Au2Mg3 (space group R-3m), on the lattice of Au2Ag3 / DFT (r2SCAN) / mean NN distance: 2.856 Å / average Mg-site bond length (12 nearest neighbors): 2.927 Å
tetragonal Mg4TiAg (space group P4/mmm, no. 123), constrained to the Mg4ScAg lattice / DFT (PBEsol) / mean NN distance: 2.933 Å / average Ti-site bond length (12 nearest neighbors): 3.099 Å
tetragonal Au6Pd (space group P4/mmm, no. 123) / hybrid DFT (HSE06) (remark: without LO-TO splitting) / highest optical phonon frequency at Γ: 163 1/cm
tetragonal TiRuAu2 (space group P4/mmm, no. 123) / OFR2 / heat of formation: -0.28 eV atom⁻¹
trigonal Mg3Zn5S7Se (space group P3m1, no. 156) / optB88-vdW / m_e*: 0.19 m_0
tetragonal TiSnO4 (space group I-4m2, no. 119) / mBEEF / calculated bandgap: 2.81 eV
Rb2ZnH4 (space group I4/mmm) / AM05 / heat of formation: -0.16 eV atom⁻¹
Sn3Ge4C (space group P3m1), at 1.5 GPa / SevenNet-0 (machine-learned potential) (remark: doubtful: it relaxed to a cell whose proportions differ from the given one's by over 8%) / lowest Γ-point phonon frequency excluding acoustic modes (imaginary reported as negative): 11.01 1/cm
CaF2 (space group Fm-3m), -2% uniaxial strain along [110] / DFT (r2SCAN) / low-frequency dielectric constant: 7.1 [experiment: unstrained CaF2 (Fm-3m): static permittivity 6.85 (at audio frequency)]
Li5CuO2Te (space group P4/mmm) / DFT (PBEsol) / heat of formation: -1.32 eV atom⁻¹
tetragonal Pt8NiPd (space group P4/m, no. 83), +0.8% equibiaxial strain in (001) / hybrid DFT (HSE06) / total magnetic moment per atom: 0.55 Bohr magnetons per atom
orthorhombic GaAl2P2N (space group Imm2, no. 44) / DFT (r2SCAN) / mass per unit volume: 3.297 g/cm³ / mean NN distance: 2.167 Å / unit cell dimension a: 3.610 Å / b: 3.668 Å / lattice parameter c: 15.18 Å / average N-site bond length (4 nearest neighbors): 2.047 Å
monoclinic KInSTe (space group Cc, no. 9) / r²SCAN+SOC / m_e*: 0.32 m_0
MgIn5O8 (space group F-43m) / DFT (r2SCAN) / volume per atom: 13.5 Å^3/atom
Hg2Cd4S3Se3 (space group P3m1) / SevenNet-0 (machine-learned potential) / heat of formation: -0.47 eV atom⁻¹
TiPdCoGa (space group F-43m) / DFT (r2SCAN) / lowest Γ-point phonon frequency excluding acoustic modes (imaginary reported as negative): 175.5 1/cm
orthorhombic ordered PbSe0.6Te0.4 (space group Immm, no. 71) / DFT (r2SCAN) / calculated lowest direct bandgap: 0.686 eV
rhombohedral Be2CdZn2Se5 (space group R3m, no. 160) / DFT (r2SCAN) (remark: without LO-TO splitting) / highest optical phonon frequency at Γ: 546 1/cm
LiLaAg2P2 (space group P-3m1) / MACE-MPA-0 (machine-learned potential) / volume per atom: 19.0 Å^3/atom
orthorhombic NbV2Mn3Al6 (space group Imm2, no. 44) / DFT (PBEsol) / heat of formation: -0.25 eV atom⁻¹
cubic HfNi5 (space group F-43m, no. 216) / hybrid DFT (HSE06) / total magnetic moment per atom: 0.34 Bohr magnetons per atom
monoclinic Ti6Al3C2N (space group Cm, no. 8) / hybrid DFT (HSE06) / calculated bandgap: 0.00 eV
Rb2SeF6 (space group Fm-3m) / hybrid DFT (HSE06) / calculated bandgap: 5.71 eV
tetragonal ScZr2Al (space group I4/mmm, no. 139) / DFT (r2SCAN) / volume per atom: 21.1 Å^3/atom
hexagonal BaSi2 (space group P6/mmm, no. 191), under uniaxial strain of -0.5% in the [11-20] direction / hybrid DFT (HSE06) / calculated bandgap: 0.00 eV [experiment: unstrained BaSi2 (orthorhombic): band gap 1.3 eV (polycrystal, resistivity vs temperature)]
CaV2O6 (space group C2/m) / DFT (PBEsol) (remark: doubtful) / unit cell dimension a: 10.33 Å / β (conventional cell): 102.5 deg [experiment: a = 10.049, b = 3.671, c = 7.033 Å (powder XRD, on the paper's own axes)]
tetragonal Zn2GeSiN4 (space group I-4, no. 82), -2% equibiaxial strain in (001) / DFT (r2SCAN) / unit cell dimension a: 4.410 Å / lattice parameter c: 8.709 Å / mass per unit volume: 5.636 g/cm³ / mean NN distance: 1.826 Å / minimum distance from Zn to its nearest neighbors: 2.016 Å / maximum first-shell bond length around zinc: 2.021 Å
trigonal SrMn2P2 (space group P-3m1, no. 164) / MVS / total magnetic moment per atom: 1.13 Bohr magnetons per atom
tetragonal Ni2AuSi (space group P4/mmm, no. 123) / hybrid DFT (HSE06) / bulk modulus: 199 GPa
cubic K2HfRuO6 (space group Fm-3m, no. 225) / SevenNet-0 (machine-learned potential) / lowest Γ-point phonon frequency excluding acoustic modes (imaginary reported as negative): 38.83 1/cm
trigonal Mg3CdZn4Te8 (space group P3m1, no. 156) / DFT (r2SCAN) / volume per atom: 31.3 Å^3/atom
cubic TiRuNiAl (space group F-43m, no. 216), constrained to the HfRuNiAl lattice / hybrid DFT (HSE06) / mean density of states in a window of roughly ±0.2 eV centred on E_F: 0.259 states/eV per atom / electron spin polarization in an energy window around E_F: 100 % / max. atomic spin moment m_s: 0.917 μ_B